Calculated properties

We ran r2SCAN on rokühnite (H4FeO2Cl2) (uniaxial [001] strain of +3%) (remark: doubtful: the cells may be in different spin or electronic states, so their differences needn't come from the stated change) and found that its length of lattice vector a is 7.250 Å, its lattice parameter b is 8.364 Å, its mass per unit volume is 2.446 g/cc, its average nearest-neighbor distance is 1.361 Å, its min. Fe–1NN distance is 2.032 Å and its maximum first-shell bond length around iron is 2.032 Å. As measured, H4FeO2Cl2 (C2/m) has a = 7.352, b = 8.561, c = 3.637 Å (298 K, X-ray powder diffraction, on the paper's own axes). As measured, unstrained H4FeO2Cl2 (C2/m) has a density of 2.358 g/cm³. When Cu1 Sb3 Ta2 [P-4m2] is calculated with r2SCAN, the length of lattice vector a is 3.755 Å, the c-axis lattice parameter is 8.373 Å, the mass per unit volume is 11.12 g/cc and the average nearest-neighbor distance is 2.791 Å. When Ba1 Hf1 Nb1 O6 Pb1 [I-4m2] is calculated with r2SCAN, the length of lattice vector a is 5.811 Å, the c-axis lattice parameter is 8.226 Å, the mass per unit volume is 8.511 g/cc and the average nearest-neighbor distance is 2.211 Å. When Ca1 Cu1 O2 [Cmmm] (uniaxial [001] strain of +0.5%) is calculated with r2SCAN, the length of lattice vector a is 5.390 Å, the lattice parameter b is 11.01 Å, the c-axis lattice parameter is 3.164 Å, the mass per unit volume is 4.798 g/cc, the average nearest-neighbor distance is 2.060 Å and the min. O–1NN distance is 1.931 Å. We ran r2SCAN on Ca1 Co1 Ge1 [P4/nmm] (under 9 GPa) and found that its length of lattice vector a is 3.937 Å, its c-axis lattice parameter is 6.513 Å, its mass per unit volume is 5.647 g/cc, its average nearest-neighbor distance is 2.528 Å, its min. Ge–1NN distance is 2.338 Å and its maximum first-shell bond length around germanium is 2.338 Å. When Mg2ZrSnN4 [P2/m] is calculated with r2SCAN, the length of lattice vector a is 5.499 Å, the lattice parameter b is 3.191 Å, the c-axis lattice parameter is 5.502 Å, the mass per unit volume is 5.756 g/cc, the average nearest-neighbor distance is 2.223 Å and the β (conventional cell) is 109.9 degrees. We ran PBEsol on Fe1 Ni1 Se4 [P21/c] and found that its length of lattice vector a is 5.756 Å, its lattice parameter b is 5.782 Å, its c-axis lattice parameter is 5.764 Å, its mass per unit volume is 7.451 g/cc, its average nearest-neighbor distance is 2.354 Å and its β (conventional cell) is 90.42 degrees. When Ti4CuNi [P4/mmm] (at 8 GPa) is calculated with r2SCAN, the length of lattice vector a is 2.919 Å, the c-axis lattice parameter is 9.928 Å, the mass per unit volume is 6.160 g/cc, the average nearest-neighbor distance is 2.599 Å, the min. Ni–1NN distance is 2.559 Å and the maximum first-shell bond length around nickel is 2.559 Å.